r2SCAN meta-GGA predicts that hexagonal Mn3Ge (space group P63/mmc, hexagonal) (+0.8% biaxial strain in the (0001) plane) has a softest optical mode frequency at q = 0 (negative if unstable) of 108.8 cm^-1.

r²SCAN+rVV10 predicts that TaS2 (space group R-3m) has a cell volume per atom of 19.9 A^3/atom. Measurements on TaS2 (Fmm2) find a volume of 35.06 Å³/atom (diffraction).

PET-MAD-S 1.6 (machine-learned potential) predicts that Ir7In (space group Fm-3m) (remark: without LO-TO splitting) has a top zone-centre optical mode of 228 cm^-1.

r2SCAN meta-GGA gives Li4CuNBrCl (space group Imm2) a maximum phonon frequency at Γ (simulation cell) of 763.9 cm^-1 and an energy relative to the composition-weighted average of Li4CuNBr2 and Li4CuNCl2 in their Immm forms of 3.784 meV atom⁻¹.

HSE06 hybrid DFT gives Ag2InBS4 (space group I-4, tetragonal) a calculated band gap of 2.15 eV.

DFT (PBEsol) gives Li8PoTe3 (space group Pm-3m) a bulk modulus B_0 of 26 GPa.

PET-OMat-S (machine-learned potential) predicts that FePt2Ni (space group P4/mmm, tetragonal) (remark: without LO-TO splitting) has a top zone-centre optical mode of 221 cm^-1.

SevenNet-0 (machine-learned potential) predicts that Ca7LaZn2 (space group Amm2, orthorhombic) has a S-wave velocity of the polycrystalline material of 1.869 km/s and a Debye temperature from elastic constants of 190.5 K.

DFT (PBEsol) predicts that SrGeF (space group R-3m) (remark: without LO-TO splitting) has a top zone-centre optical mode of 272 cm^-1.

HSEsol gives LaYC4 (space group Cmmm, orthorhombic) a cell volume per atom of 15.1 A^3/atom.

HSE06 hybrid DFT predicts that α-Ti3C2Si has an electronic density of states near the Fermi level (within about 0.4 eV) of 0.253 states/eV per atom.

mBEEF gives TiAl2 (space group Cmmm, orthorhombic) (+2.25% shear strain between [100] and [001]) an electronic density of states near the Fermi level (within about 0.2 eV) of 0.400 states/eV per atom, a total energy per atom referenced to zero strain of 2.241 meV atom⁻¹ and a tangential stress of 2.071 GPa.

r2SCAN meta-GGA gives InAlPSb (space group R3m, rhombohedral) (remark: without LO-TO splitting) a top zone-centre optical mode of 426 cm^-1.

DFT-LDA gives CsKZrF6 (space group P312, trigonal) (-1.5% biaxial strain in the (10-10) plane) a calculated minimum direct band gap of 6.669 eV.

WC gives Ru2NiAl3 (space group P-3m1) a calculated band gap of 0.00 eV.

DFT (PBEsol) predicts that Zr2TaSi6 (space group C222, orthorhombic) has a cell volume per atom of 15.5 A^3/atom.

WC gives PbCdSnSe3 (space group P3m1, trigonal) (remark: doubtful: it includes the strain energy of another functional's geometry) a ΔE_f of -0.48 eV per atom.

r2SCAN meta-GGA gives LuZrCu2Ga2 (space group P-6m2, hexagonal) an electronic density of states near the Fermi level (within about 0.2 eV) of 0.680 states/eV per atom, an unscreened plasma energy in the basal plane of 3.187 eV and a resistivity–mean free path product in the basal plane of 15.87 10⁻¹⁶ Ω m².

optB88-vdW predicts that Hf3S3SeTe2 (space group P31m, trigonal) has a calculated band gap of 0.24 eV.

rVV10 predicts that SnTeSe4 (space group C2/m, monoclinic) has a softest optical mode frequency at q = 0 (negative if unstable) of 46.93 cm^-1.

r2SCAN meta-GGA gives In2Sc3P3N2 (space group C2/m, monoclinic) a ρ of 4.698 g/cm³, a ⟨d_NN⟩ of 2.373 angstrom, a lattice parameter a of 12.03 angstrom, a b of 3.414 angstrom, a lattice parameter c of 9.227 angstrom and a conventional unit cell angle β of 115.1 deg.

r2SCAN meta-GGA gives Al5Sn (space group Cmmm, orthorhombic) an electronic density of states near the Fermi level (within about 0.2 eV) of 0.395 states/eV per atom, a ħω_p (directional average) of 11.40 eV and a ⟨ρλ⟩ (orientational average) of 5.876 10⁻¹⁶ Ω m².

rVV10 predicts that CaCl4 (space group P-1, triclinic) has a calculated band gap of 2.55 eV.

WC predicts that TiCuAl4 (space group I4/mmm, tetragonal) has a cell volume per atom of 18.4 A^3/atom.